Simulation summary

* Cs3Cu2I5 in No. 62, geometry optimized at the r²SCAN+rVV10 level: DD-RSH-CAM with spin-orbit coupling calculated band-gap energy 5.3 eV [experimental value: optical gap = 4.1 eV (300 K, lowest peak of the photoluminescence excitation spectrum)]
* bismuth oxyselenide in No. 139: SCAN calculated band-gap energy 0.7 eV
* lithium orthothiogermanate in No. 62, structure from r2SCAN relaxation: G₀W₀@PBE calculated band-gap energy 4.3 eV [experimental value: band gap = 4.13 eV (orthorhombic)]
* helvine (Be3Mn4Si3O12S): HSEsol calculated band-gap energy 4.6 eV
* Bi2Ga4O9 in Pbam: revPBE calculated band-gap energy 3.0 eV [experimental value: band gap = 2.75 eV (powder)]
* iridium(IV) sulfide in No. 62: HSE06, corrected for spin-orbit coupling calculated band-gap energy 1.4 eV [experimental value: optical gap = 0.9 eV (298 K)]
* chalcopyrite cadmium silicon diarsenide, structure from r2SCAN relaxation: mBJ calculated band-gap energy 1.5 eV [experimental value: band gap = 1.51 eV (chalcopyrite)]
* Pb7O4(BO3)Br3 in No. 15: optB86b-vdW calculated band-gap energy 1.8 eV
* K3Ta2AsSe11 in No. 9, geometry optimized at the r²SCAN+rVV10 level: B3LYP calculated band-gap energy 2.4 eV
* SrMgSnSe4 in No. 43, geometry optimized at the r²SCAN+rVV10 level: G₀W₀@r2SCAN calculated band-gap energy 3.4 eV [experimental value: SrMgSnSe4 (orthorhombic): band gap = 1.8 eV]
* RbH2PO4 in I-42d: revTPSS calculated band-gap energy 5.8 eV
* olivine-type Tm2ZnS4, structure from r2SCAN relaxation: mTASK (remark: 4f levels left out) calculated band-gap energy 3.9 eV [experimental value: band gap = 3.6 eV (olivine type)]
* t-tellurium: r2SCAN, corrected for spin-orbit coupling calculated band-gap energy 0.3 eV [experimental value: band gap = 0.33 eV (hexagonal)]
* KSb in No. 14, geometry optimized at the r²SCAN+rVV10 level: B3LYP calculated band-gap energy 1.7 eV [experimental value: band gap = 0.9 eV]
* Tl4PbTe3 in I4/mcm: HSE06+D3 calculated band-gap energy 0.2 eV [experimental value: band gap = 0.19 eV (tetragonal, single crystal, ellipsometry / UV-vis diffuse reflectance)]
* Cs2AgF4 in Cmce: r2SCANh calculated band-gap energy 2.0 eV [experimental value: Cs2AgF4 (phase not stated): optical gap = 2.2 eV (optical absorption)]